DFT results

Within PET-OMat-S (machine-learned potential), PtRu2GaAl2 (Cmmm) (remark: without LO-TO splitting) is found to have a maximum zone-center phonon frequency (no LO-TO splitting) of 325 1/cm. Within PBEsol, Sr3ReH7 (P63/mmc) is found to have a direction-averaged hole mass mh (harmonic mean) of 2.221 m₀. WN2 (Fd-3m) was studied in HSE06@PBE, where its calculated band gap equals 1.56 eV. Cu4NBr (P-43m) was studied in PBEsol, where its ρ equals 5.571 g/cm³, its mean nearest-neighbour (NN) spacing equals 1.873 Å, its lattice constant a equals 4.699 Å and its ⟨dNN⟩ (Br site, 4-fold coordination) equals 2.277 Å. Cu2CrGeO5 (P4/nmm) was studied in r2SCAN, where its highest spin moment of any atom equals 2.810 μB. Ta2O5 (Cm) (+0.75% shear strain between [001] and [010]) was studied in PBEsol, where its calculated minimum direct band gap equals 3.253 eV. In experiments on unstrained Ta2O5 (Amm2), the band gap is 4.0 eV (powder, diffuse reflectance). Within MS2, ordered Hf0.625Ti0.375N (C2/m) (remark: doubtful: it includes the strain energy of another functional's geometry) is found to have a formation enthalpy of -1.83 eV per atom. Within LDA, Ga4TeSeS2 (Pm) is found to have an isotropic aggregate VS of 1.505 km/s and a Debye temperature from elastic constants of 172.8 K. HfZr5N6 (C2/m) (+2% biaxial strain parallel to (100)) was studied in PBE, where its calculated band gap equals 0.00 eV. Within PBE, LaIr3GeSi (P6/mmm) is found to have a calculated band gap of 0.00 eV. W2Se3Te (Imm2) (-3.6% biaxial strain in the (010) plane) was studied in PBE+D3(BJ), where its largest Se–ligand distance in the first coordination shell equals 2.528 Å and its out-of-plane strain normal to (010) equals 1.542 %. Li3AgAuF5 (Imm2) was studied in vdW-DF2 (remark: doubtful), where its density of states within about 0.2 eV of the Fermi energy equals 0.109 states/eV per atom. CaAgP (P-62m) ([0001] axis strained uniaxially by +1.5%) was studied in HSE06 (remark: doubtful: the step to a band edge, which was taken from another method's bands, may not hold here), where its calculated band gap equals 0.00 eV. TiMoN2 (P63/mmc) was studied in PBEsol, where its lattice constant a equals 2.832 Å, its unit cell dimension c equals 11.08 Å, its ρ equals 7.416 g/cm³, its mean nearest-neighbour (NN) spacing equals 2.133 Å, its d_min(Mo–first shell) equals 2.162 Å and its largest Mo–ligand distance in the first coordination shell equals 2.162 Å. ScGaN2 (P3m1) was studied in PBE0, where its calculated minimum direct band gap equals 4.120 eV. Co2AlSi2 (P-3m1) was studied in PW91, where its cell volume per atom equals 12.4 Å³/atom. Within PBEsol, LiVS2 (P-3m1) (remark: doubtful) is found to have a density of states within about 0.2 eV of the Fermi energy of 0.440 states/eV per atom and a ⟨vF⟩ of 2.919 10⁵ m/s. Zn3SiO5 (P4/nmm) was studied in PBE, where its calculated minimum direct band gap equals 1.740 eV. Within PBE, TiSnSi2O8 (Pmmm) is found to have an electron effective mass of 0.83 m₀. Within r2SCAN+SOC, trigonal Se is found to have a calculated minimum direct band gap of 1.279 eV. Experimentally, it has a smallest direct gap of 1.95 eV (at an unstated temperature). ordered W0.5Mo0.5O3 (P21/m) was studied in HSE06@PBE, where its calculated band gap equals 2.63 eV. Within PBE, an atomically thin sheet of SbVN2Cl2 (biaxial in-plane strain ε = -1.6%) is found to have a density of states within about 0.2 eV of the Fermi energy of 0.413 states/eV per atom. rutile VO2 (P42/mnm) (FM state) was studied in PBEsol, where its formation enthalpy equals -2.47 eV per atom. As measured, VO2 (tetragonal, P42/mnm) has a formation enthalpy of -713 kJ/mol. BaY2Zr (P-6m2) was studied in PBEsol, where its formation enthalpy equals 0.22 eV per atom.